wurtzite zinc telluride (space group P6$_{3}$mc), Sn substituting for Zn, 1 out of 18 by PBEsol0 -> calculated widest band gap in the vicinity of the Fermi level 1.892 eV, calculated gap between the highest occupied and lowest unoccupied levels 1.892 eV [measured: ZnTe (P63mc): band gap 2.3 eV (nanostructure, micro-photoluminescence of single nanowires at room temperature)]
(1 0 0) Au$_{2}$RhY surface (space group I4/mmm), 4.0 Å thin film by DFT-HSE06 (remark: doubtful: it includes the strain energy of another functional's geometry) -> surface energy γ 1.4 J/m²
AuBaGe (space group P6$_{3}$/mmc), neutral native Ge interstitial, 24-atom simulation cell by DFT-r2SCAN -> near-Fermi-level density of states (DOS, window half-width ≈ 0.4 eV) 0.453 states/eV per atom
Ba$_{2}$O$_{5}$Zr$_{2}$ (space group P4/mmm), Ca substituting for Ba (8-fold site), 1 out of 8 by DFT-HSE06 -> calculated widest band gap in the vicinity of the Fermi level 2.639 eV
CuWS4 (space group C2/c) by r2SCAN+rVV10 -> average nearest-neighbor distance around Cu (CN = 4) 2.255 Å
lead(II) oxide (PbO) (space group P6$_{3}$mc), Sb substituting for Pb (site 2 of 2), 1 out of 16 by DFT-HSE06 (remark: doubtful: it includes the strain energy of another functional's geometry) -> substitutional energy 0.8 eV
C$_{3}$Hf$_{2}$N$_{4}$Zr$_{5}$ (space group Cm), neutral N vacancy (site 4 of 4), 42 atoms per supercell, pure elements as reference by DFT-r2SCAN -> defect formation enthalpy ΔH$_{f}$ 3.3 eV
Ba$_{2}$Lu$_{2}$O$_{5}$ (space group Ima2), neutral Ba vacancy, 36 atoms per supercell, pure elements as reference by WC (remark: doubtful: it includes the strain energy of another functional's geometry) -> defect formation enthalpy ΔH$_{f}$ 7.8 eV
barium triselenide (BaSe$_{3}$) (space group Cmcm) by DFT-HSE06 -> cell volume per atom 34 A^3/atom [measured: BaSe3 (P-421m): volume 28.15 Å³/atom (diffraction)]
VNi2Te3 (space group P21/m) by r2SCAN+D3(BJ) -> formation enthalpy -0.3 eV atom⁻¹
Se$_{4}$Sr$_{5}$Te (space group I4/m) by PBEsol+D3(BJ) -> calculated E$_{g}$ (direct) 2.696 eV
GST124 (GeSb$_{2}$Te$_{4}$) (space group R$\bar{3}$m) by revTPSS -> near-Fermi-level density of states (DOS, window half-width ≈ 0.4 eV) 0.473 states/eV per atom
FeIrTa$_{2}$V$_{4}$ (space group Pm) by DFT-r2SCAN -> near-Fermi-level density of states (DOS, window half-width ≈ 0.4 eV) 0.712 states/eV per atom, Voigt–Reuss–Hill shear modulus 114.8 GPa, aggregate Young's modulus Y (VRH) 296.9 GPa, V$_{6}$FeIr–Ta$_{6}$FeIr mixing energy (Pm$\bar{3}$ endmembers as reference) 42.49 meV atom⁻¹, Voigt-Reuss-Hill Poisson ratio ν$_{VRH}$ 0.293, polycrystalline longitudinal elastic wave velocity v$_{l}$ 5.744 km s⁻¹
(1 0 0) Cu$_{2}$GaInSe$_{2}$Te$_{2}$ surface (space group C2), 5.9 Å thin film by PBEsol+D3 -> ionisation energy 4.8 eV
IrSbAs (space group P21/c), (001) surface, 8.8 Å film by PET-MAD-S 1.6+D3(BJ) (machine-learned potential) -> surface energy γ 1.5 J/m²
Au$_{3}$Mg$_{5}$ (space group P6$_{3}$/mcm), Cd substituting for Mg (8-fold site), 1 out of 20 by DFT-PBEsol -> substitutional energy 0.4 eV
Ca3MgO4 (space group P4/mmm), neutral Ca vacancy (site 2 of 2), 32-atom cell, from the pure elements by DFT (LDA) (remark: doubtful: it includes the strain energy of another functional's geometry) -> defect formation enthalpy ΔH$_{f}$ 9.8 eV
Ta5Te2 (space group I4/mmm) by HSE06+D3(BJ) (remark: doubtful: it includes the strain energy of another functional's geometry) -> formation enthalpy -0.3 eV atom⁻¹
C$_{3}$NSe$_{4}$Y$_{8}$ (space group R$\bar{3}$m) by DFT-PBEsol -> K$_{0}$ 109 GPa
Au$_{20}$Cu$_{14}$Pt (space group R3) by DFT-PBEsol -> near-Fermi-level density of states (DOS, window half-width ≈ 0.4 eV) 0.311 states/eV per atom
CoSn$_{2}$Zr$_{6}$ (space group P$\bar{6}$2m), neutral Zr vacancy (14-fold site), 27-atom simulation cell by DFT-r2SCAN -> mean outward relaxation of the nearest neighbours around the defect -0.048 Å, maximum host-atom displacement Δr$_{max}$ 0.173 Å
Br$_{4}$ClCs$_{2}$GeI (space group I4mm) by PET-OMat-S (machine-learned potential) -> formation enthalpy -1.3 eV atom⁻¹
Pd$_{3}$V (space group Pm$\bar{3}$m) by DFT-PBEsol -> Voigt-Reuss-Hill Poisson ratio ν$_{VRH}$ 0.300
SrCuIn3 (space group I4mm), La substituting for Sr, 1 in 5 by BEEF-vdW -> near-Fermi-level density of states (DOS, window half-width ≈ 0.4 eV) 0.441 states/eV per atom